First-principles data

With r²SCAN, we obtain for YAlSe3 [No. 6] a refractive indices for light polarised (at θ = 83° from z and φ = 180° from x) of 2.207, a refractive indices for light polarised (at θ = 7° from z and φ = 0° from x) of 2.358 and a refractive indices for light polarised (along b) of 2.468.
Calculations on CdZnTeSe [No. 24] with r2SCAN and r2SCAN+rVV10 yield a refractive indices for light polarised (along a) of 2.685, a refractive indices for light polarised (along b) of 2.694 and a refractive indices for light polarised (along c) of 2.665.
Calculations on Ba2NdAlO5 [P21] with r²SCAN yield a refractive indices for light polarised (at θ = 37° from z and φ = 0° from x) of 1.899, a refractive indices for light polarised (along b) of 1.923 and a refractive indices for light polarised (at θ = 53° from z and φ = 180° from x) of 1.952.
Calculations on WSe2 [No. 186] with r²SCAN yield a refractive indices for light polarised (across c) of 3.791 and a refractive indices for light polarised (along c) of 2.469. In experiments on WSe2 (2H, P63/mmc), the refractive index is 4.35 (single crystal, in the basal plane, 298 K, long-wavelength limit, interference fringes). In experiments on WSe2 (P63/mmc), the refractive index is 4.5.
With r²SCAN, we obtain for BaZn3(CO3)4 [No. 155] a refractive indices for light polarised (across c) of 1.809 and a refractive indices for light polarised (along c) of 1.621.
Calculations on Y2In2SeS3 [No. 156] with r²SCAN yield a refractive indices for light polarised (across c) of 2.766 and a refractive indices for light polarised (along c) of 2.911.
With r²SCAN, we obtain for Sr3Lu4O9 [No. 155] a refractive indices for light polarised (across c) of 1.926 and a refractive indices for light polarised (along c) of 1.960.
Calculations on Zn2GaO2N [No. 36] with r²SCAN yield a refractive indices for light polarised (along a) of 2.150, a refractive indices for light polarised (along b) of 2.164 and a refractive indices for light polarised (along c) of 2.191.
Calculations on AgHgAsS3 [Cc] with r²SCAN yield a refractive indices for light polarised (at θ = 45° from z and φ = 0° from x) of 2.703, a refractive indices for light polarised (at θ = 45° from z and φ = 180° from x) of 2.904 and a refractive indices for light polarised (along b) of 2.963.
Calculations on Ca2ZnSi2O7 [P-421m] with r²SCAN yield a refractive indices for light polarised (across c) of 1.700 and a refractive indices for light polarised (along c) of 1.691. In the lab, it shows a refractive index of 1.67 (hardystonite, at 589 nm, in the basal plane) and a refractive index of 1.657 (at 589 nm, along c).
Calculations on chalcopyrite-type ZnSiP2 with r²SCAN yield a refractive indices for light polarised (across c) of 3.076 and a refractive indices for light polarised (along c) of 3.091. When it is measured, the refractive index is 3.31 (at 600 nm, in the basal plane, 300 K) and the refractive index is 3.06 (at 900 nm, in the basal plane, 300 K).
With r²SCAN, we obtain for Ag2ZnSiO4 [I-4] a refractive indices for light polarised (across c) of 2.035 and a refractive indices for light polarised (along c) of 1.993.
With r²SCAN, we obtain for Na2PtF6 [P321] a refractive indices for light polarised (across c) of 1.479 and a refractive indices for light polarised (along c) of 1.451. Experiment gives it a refractive index of 1.469 (single crystal, middle principal value).
Calculations on cinnabar-type HgTe with r²SCAN yield a refractive indices for light polarised (across c) of 3.627 and a refractive indices for light polarised (along c) of 4.178. In the lab, HgTe (F-43m) shows a refractive index of 3.7.
Calculations on Nb3Sb3O13 [No. 8] with r²SCAN yield a refractive indices for light polarised (at θ = 60° from z and φ = 180° from x) of 2.047, a refractive indices for light polarised (at θ = 30° from z and φ = 0° from x) of 2.094 and a refractive indices for light polarised (along b) of 2.257.
Calculations on Ge2P2S6 [No. 7] with r²SCAN yield a refractive indices for light polarised (at θ = 23° from z and φ = 0° from x) of 2.405, a refractive indices for light polarised (along b) of 2.456 and a refractive indices for light polarised (at θ = 67° from z and φ = 180° from x) of 2.681.